According to PET-OMAD-S (machine-learned potential), AlGaNP (space group P3m1, No. 156) has a Voigt–Reuss–Hill shear modulus of 51.98 GPa, a modulus of elasticity (Hill average) of 135.2 GPa, an elastic stiffness coefficient c11 of 178.5 GPa, an elastic stiffness coefficient c12 of 70.30 GPa, an elastic stiffness coefficient c13 of 72.99 GPa and an elastic stiffness coefficient c33 of 231.8 GPa.
According to MACE-MPA-0 (machine-learned potential), PtSiCSn (space group P3m1, No. 156) has a Voigt–Reuss–Hill shear modulus of 21.84 GPa, a modulus of elasticity (Hill average) of 61.27 GPa, an elastic stiffness coefficient c11 of 113.4 GPa, an elastic stiffness coefficient c12 of 72.54 GPa, an elastic stiffness coefficient c13 of 97.18 GPa and an elastic stiffness coefficient c33 of 286.6 GPa.
Measurements on Si3N4 (P63/m) find a shear modulus of 123 GPa (β), a Young's modulus of 290 GPa (β (hexagonal)), a C11 of 433 GPa (single crystal, Brillouin scattering), a C12 of 195 GPa (β, single crystal) and a C13 of 120 GPa (β, single crystal, single-crystal grains in sintered ceramic). At the GFN1-xTB (tight binding) level, beta-silicon nitride (starting from the P63 structure) shows a Voigt–Reuss–Hill shear modulus of 84.81 GPa, a modulus of elasticity (Hill average) of 222.7 GPa, an elastic stiffness coefficient c11 of 320.0 GPa, an elastic stiffness coefficient c12 of 159.0 GPa and an elastic stiffness coefficient c13 of 113.2 GPa.
According to SevenNet-l3i5 (machine-learned potential), GaHg2AgS4 (space group Pmn21, No. 31) has a Voigt–Reuss–Hill shear modulus of 15.93 GPa, a modulus of elasticity (Hill average) of 43.43 GPa, a νH of 0.363, a polycrystalline longitudinal sound velocity of 3.531 km/s, a transverse wave speed cT in a polycrystalline solid of 1.635 km/s and a Debye temperature (elastic) of 188.4 K.
According to SevenNet-l3i5 (machine-learned potential), hexagonal La2O3 (space group P-3m1) has a Voigt–Reuss–Hill shear modulus of 31.85 GPa, a modulus of elasticity (Hill average) of 87.24 GPa, an elastic stiffness coefficient c11 of 190.6 GPa, an elastic stiffness coefficient c12 of 115.9 GPa, an elastic stiffness coefficient c13 of 76.32 GPa and an elastic stiffness coefficient c33 of 127.4 GPa.
Experiment gives unstrained WC (P-6m2) a shear modulus of 262 GPa (298 K) and a Young's modulus of 710 GPa. According to PET-MAD-S 1.6 (machine-learned potential), WC (space group P63mc) (on the lattice of WN) has a Voigt–Reuss–Hill shear modulus of 62.41 GPa, a modulus of elasticity (Hill average) of 176.1 GPa, an elastic stiffness coefficient c11 of 515.7 GPa, an elastic stiffness coefficient c12 of 203.7 GPa, an elastic stiffness coefficient c13 of 207.6 GPa and an elastic stiffness coefficient c33 of 734.6 GPa.
At the PET-OMat-S+D3(BJ) (machine-learned potential) level, In4PAs2Sb (space group Aem2, No. 39) shows a Voigt–Reuss–Hill shear modulus of 24.36 GPa, a modulus of elasticity (Hill average) of 63.11 GPa, a maximum zone-centre phonon frequency ω_max of the modelled cell of 293.7 cm⁻¹ and a total-energy difference E − E(ordered Pmm2) of 3.577 meV atom⁻¹.
At the MACE-MPA-0 (machine-learned potential) level, In3SrKP4 (space group P-43m, No. 215) shows a Voigt–Reuss–Hill shear modulus of 7.62 GPa, a modulus of elasticity (Hill average) of 21.45 GPa, an elastic stiffness coefficient c11 of 58.47 GPa, an elastic stiffness coefficient c12 of 28.55 GPa, an elastic stiffness coefficient c44 of 4.68 GPa and a νH of 0.407.
At the PET-OMat-S (machine-learned potential) level, TaSi2CGe2 (space group Imm2, No. 44) shows a Voigt–Reuss–Hill shear modulus of 35.79 GPa and a modulus of elasticity (Hill average) of 96.28 GPa.
At the PET-OMat-S (machine-learned potential) level, AlGa2P2N (space group P3m1, No. 156) shows a Voigt–Reuss–Hill shear modulus of 50.08 GPa, a modulus of elasticity (Hill average) of 126.6 GPa, an elastic stiffness coefficient c11 of 153.7 GPa, an elastic stiffness coefficient c12 of 57.03 GPa, an elastic stiffness coefficient c13 of 45.40 GPa and an elastic stiffness coefficient c33 of 203.2 GPa.
According to SevenNet-0 (machine-learned potential), ZnPtHf4 (space group C2/m, No. 12) has a Voigt–Reuss–Hill shear modulus of 19.23 GPa and a modulus of elasticity (Hill average) of 54.85 GPa.
In the lab, MgO (Fm-3m) shows a Poisson's ratio of 0.18 (295 K, Voigt-Reuss-Hill average of measured elastic constants). In the lab, MgO (NaCl type, Fm-3m) shows a Young's modulus of 310 GPa (polycrystal). In the lab, MgO (cubic, Fm-3m) shows a shear modulus of 128 GPa (polycrystal, 293 K). At the MACE-MPA-0 (machine-learned potential) level, zinc-blende magnesia shows a Voigt–Reuss–Hill shear modulus of 51.21 GPa, a modulus of elasticity (Hill average) of 133.6 GPa, an elastic stiffness coefficient c11 of 146.9 GPa, an elastic stiffness coefficient c12 of 96.92 GPa, an elastic stiffness coefficient c44 of 82.41 GPa and a νH of 0.304.
According to MACE-MPA-0 (machine-learned potential), Li2TeO3 (space group Cc) has a Voigt–Reuss–Hill shear modulus of 24.71 GPa, a modulus of elasticity (Hill average) of 63.52 GPa, a νH of 0.285, a polycrystalline longitudinal sound velocity of 4.510 km/s, a transverse wave speed cT in a polycrystalline solid of 2.472 km/s and a Debye temperature (elastic) of 349.2 K.
At the r2SCAN meta-GGA level, rock-salt ScN (space group Fm-3m) shows a Voigt–Reuss–Hill shear modulus of 168.4 GPa, a modulus of elasticity (Hill average) of 400.0 GPa, an elastic stiffness coefficient c11 of 419.3 GPa, an elastic stiffness coefficient c12 of 110.4 GPa and an elastic stiffness coefficient c44 of 178.5 GPa.
According to SevenNet-0+D3(BJ) (machine-learned potential), AlGaIn2O6 (space group R3, No. 146) has a Voigt–Reuss–Hill shear modulus of 71.60 GPa, a modulus of elasticity (Hill average) of 190.0 GPa, an elastic stiffness coefficient c11 of 311.6 GPa, an elastic stiffness coefficient c12 of 162.8 GPa, an elastic stiffness coefficient c13 of 119.1 GPa and an elastic stiffness coefficient c33 of 247.2 GPa.
At the PET-OMat-S (machine-learned potential) level, ordered Al0.8In0.2N (space group R-3m, No. 166) shows a Voigt–Reuss–Hill shear modulus of 155.2 GPa, a modulus of elasticity (Hill average) of 376.3 GPa, an elastic stiffness coefficient c11 of 467.9 GPa, an elastic stiffness coefficient c12 of 144.2 GPa, an elastic stiffness coefficient c13 of 58.18 GPa and an elastic stiffness coefficient c33 of 505.8 GPa.
At the MACE-MPA-0 (machine-learned potential) level, Ni2FeCr (space group Pmmm, No. 47) shows a Voigt–Reuss–Hill shear modulus of 103.5 GPa, a modulus of elasticity (Hill average) of 262.0 GPa, a maximum zone-centre phonon frequency ω_max of the modelled cell of 287.7 cm⁻¹, a νH of 0.265, a polycrystalline longitudinal sound velocity of 6.274 km/s and a transverse wave speed cT in a polycrystalline solid of 3.547 km/s.
According to SevenNet-l3i5 (machine-learned potential), ZrHfGe2O8 (space group Cm, No. 8) has a Voigt–Reuss–Hill shear modulus of 51.84 GPa, a modulus of elasticity (Hill average) of 140.6 GPa, a νH of 0.356, a polycrystalline longitudinal sound velocity of 6.355 km/s, a transverse wave speed cT in a polycrystalline solid of 3.004 km/s and a Debye temperature (elastic) of 427.1 K.
According to MACE-MPA-0 (machine-learned potential), YSc2InN4 (space group R-3m) has a Voigt–Reuss–Hill shear modulus of 106.6 GPa, a modulus of elasticity (Hill average) of 265.9 GPa, an elastic stiffness coefficient c11 of 354.9 GPa, an elastic stiffness coefficient c12 of 111.2 GPa, an elastic stiffness coefficient c13 of 90.08 GPa and an elastic stiffness coefficient c33 of 293.1 GPa.
According to PBE+D3(BJ), BiLiOS (space group P4/nmm) has a Voigt–Reuss–Hill shear modulus of 40.97 GPa, a modulus of elasticity (Hill average) of 103.7 GPa, an elastic stiffness coefficient c11 of 150.0 GPa, an elastic stiffness coefficient c12 of 62.80 GPa and an elastic stiffness coefficient c13 of 44.57 GPa.
According to PET-OMat-S (machine-learned potential), CdMnC2O6 (space group R-3, No. 148) has a Voigt–Reuss–Hill shear modulus of 37.31 GPa, a modulus of elasticity (Hill average) of 98.54 GPa, an elastic stiffness coefficient c11 of 177.0 GPa, an elastic stiffness coefficient c12 of 82.01 GPa, an elastic stiffness coefficient c13 of 64.35 GPa and an elastic stiffness coefficient c33 of 97.06 GPa.
According to MACE-MPA-0 (machine-learned potential), α-beryllium sulphate has a Voigt–Reuss–Hill shear modulus of 31.97 GPa, a modulus of elasticity (Hill average) of 71.03 GPa, an elastic stiffness coefficient c11 of 79.30 GPa, an elastic stiffness coefficient c12 of -19.08 GPa, an elastic stiffness coefficient c13 of 20.84 GPa and an elastic stiffness coefficient c33 of 83.55 GPa.
In the lab, InP (F-43m) shows a shear modulus of 36.5 GPa (zincblende, isotropic polycrystal average), a Young's modulus of 95 GPa (polycrystal), a C11 of 102.2 GPa (single crystal, 298 K), a C12 of 56.1 GPa (298 K) and a C44 of 45.6 GPa (298 K). According to PET-OMAD-S (machine-learned potential), indium(III) phosphide (InP) has a Voigt–Reuss–Hill shear modulus of 31.61 GPa, a modulus of elasticity (Hill average) of 81.32 GPa, an elastic stiffness coefficient c11 of 90.39 GPa, an elastic stiffness coefficient c12 of 49.94 GPa and an elastic stiffness coefficient c44 of 42.64 GPa.
At the PET-OMat-S (machine-learned potential) level, ordered NiGe0.25Si0.75 (space group R3, No. 146) shows a Voigt–Reuss–Hill shear modulus of 34.54 GPa, a modulus of elasticity (Hill average) of 96.78 GPa, an elastic stiffness coefficient c11 of 231.0 GPa, an elastic stiffness coefficient c12 of 130.7 GPa, an elastic stiffness coefficient c13 of 136.0 GPa and an elastic stiffness coefficient c33 of 201.9 GPa.
At the PET-OMat-S (machine-learned potential) level, Mo2Ga3 (space group P4/m) shows a Voigt–Reuss–Hill shear modulus of 49.49 GPa, a modulus of elasticity (Hill average) of 133.7 GPa, an elastic stiffness coefficient c11 of 188.6 GPa, an elastic stiffness coefficient c12 of 136.4 GPa, an elastic stiffness coefficient c13 of 122.0 GPa and an elastic stiffness coefficient c33 of 210.3 GPa.
At the MACE-MPA-0 (machine-learned potential) level, Al4CuNi (space group P4/mmm, No. 123) shows a Voigt–Reuss–Hill shear modulus of 51.27 GPa, a modulus of elasticity (Hill average) of 132.1 GPa, an elastic stiffness coefficient c11 of 196.8 GPa, an elastic stiffness coefficient c12 of 38.39 GPa, an elastic stiffness coefficient c13 of 67.08 GPa and an elastic stiffness coefficient c33 of 200.4 GPa.
At the DFT (PBE) level, YOH (space group Fddd, No. 70) shows a Voigt–Reuss–Hill shear modulus of 48.03 GPa and a modulus of elasticity (Hill average) of 124.6 GPa.
According to PET-OMat-S (machine-learned potential), Sn4C3Ge (space group P-4m2, No. 115) has a Voigt–Reuss–Hill shear modulus of 42.72 GPa, a modulus of elasticity (Hill average) of 109.7 GPa, an elastic stiffness coefficient c11 of 140.8 GPa, an elastic stiffness coefficient c12 of 48.81 GPa, an elastic stiffness coefficient c13 of 67.17 GPa and an elastic stiffness coefficient c33 of 116.4 GPa.
At the SevenNet-0 (machine-learned potential) level, OsCaO2Se (space group P4/mmm, No. 123) shows a Voigt–Reuss–Hill shear modulus of 21.19 GPa, a modulus of elasticity (Hill average) of 60.24 GPa, an elastic stiffness coefficient c11 of 247.2 GPa, an elastic stiffness coefficient c12 of 217.7 GPa, an elastic stiffness coefficient c13 of 66.03 GPa and an elastic stiffness coefficient c33 of 123.8 GPa.
At the PET-OMAD-S (machine-learned potential) level, K4PCl (space group R-3m, No. 166) shows a Voigt–Reuss–Hill shear modulus of 5.41 GPa, a modulus of elasticity (Hill average) of 13.71 GPa, an elastic stiffness coefficient c11 of 21.04 GPa, an elastic stiffness coefficient c12 of 7.80 GPa, an elastic stiffness coefficient c13 of 7.20 GPa and an elastic stiffness coefficient c33 of 9.56 GPa.
At the SevenNet-l3i5 (machine-learned potential) level, SrBaNI (space group R3m, No. 160) shows a Voigt–Reuss–Hill shear modulus of 16.91 GPa, a modulus of elasticity (Hill average) of 43.87 GPa, an elastic stiffness coefficient c11 of 58.94 GPa, an elastic stiffness coefficient c12 of 28.28 GPa, an elastic stiffness coefficient c13 of 19.76 GPa and an elastic stiffness coefficient c33 of 71.45 GPa.
Measurements on SiO2 (P3221) find a shear modulus of 45 GPa (quartz, isotropic polycrystalline average), a Young's modulus of 95.6 GPa (single crystal, Hill average of measured single-crystal constants), a C11 of 86.74 GPa (alpha quartz, single crystal), a C12 of 7.04 GPa (quartz, single crystal) and a C13 of 11.91 GPa (quartz, single crystal, constant electric field). At the DFT (PBEsol) level, α-quartz silicon dioxide (space group P3221, No. 154) shows a Voigt–Reuss–Hill shear modulus of 39.49 GPa, a modulus of elasticity (Hill average) of 82.03 GPa, an elastic stiffness coefficient c11 of 75.02 GPa, an elastic stiffness coefficient c12 of 2.97 GPa and an elastic stiffness coefficient c13 of 5.82 GPa.